Al5 As4 Ga1 Sb2 (P1), neutral Sb vacancy (VSb) (next to 3 Al and 1 Ga), 24-atom supercell, referenced to the pure elements
functional: DFT-PBEsol
formation energy: 2.87 eV

Ga1 Te1 (R3m), sheet, 3-layer slab
functional: HSE06@PBE
calculated band gap: 1.27 eV
measured: Ga1 Te1 (C2/m): band gap 1.67 eV (nanostructure, 4 layers, room-temperature photoluminescence peak)

hexagonal CdTe(10-10), d_slab = 12.1 Å
functional: DFT-PBE
electron affinity: 4.12 eV
measured: CdTe (cubic, F-43m): electron affinity 4.28 eV

trigonal Te (P3121), (0001) surface, 10.0 Å film
functional: PET-MAD-S 1.6 (machine-learned potential)
surface energy: 0.43 J/m²

ordered K0.5Na0.5NbO3 (R3)
functional: DFT-PBE
density: 3.942 g/cm³
mean distance to the nearest neighbour: 2.033 Å
lattice constant a: 5.450 Å
lattice constant c: 16.90 Å
mean distance from Na to its 6 nearest neighbours: 2.537 Å
mean distance from K to its 6 nearest neighbours: 2.682 Å
measured: K0.5Na0.5NbO3 (alloy, Amm2): density 4.46 g/cm³ (ceramic, hot pressed, 98.9% dense)

Y2Al5InN8 (R-3m)
functional: PW91
remark: doubtful: the cell and its end members may not have kept one structure
energy of mixing from YIn3N4 and YAl3N4 in the R-3m structure: 37.98 meV/atom

Remeika phase La3Co4Sn13, Al on the Sn site (AlSn) (12-fold site), sublattice concentration 1/26
functional: MACE-MPA-0 (machine-learned potential)
substitution energy: 0.47 eV

ordered In0.6Al0.4As0.8P0.2 (Imm2)
functional: SevenNet-0 (machine-learned potential)
bulk modulus: 54 GPa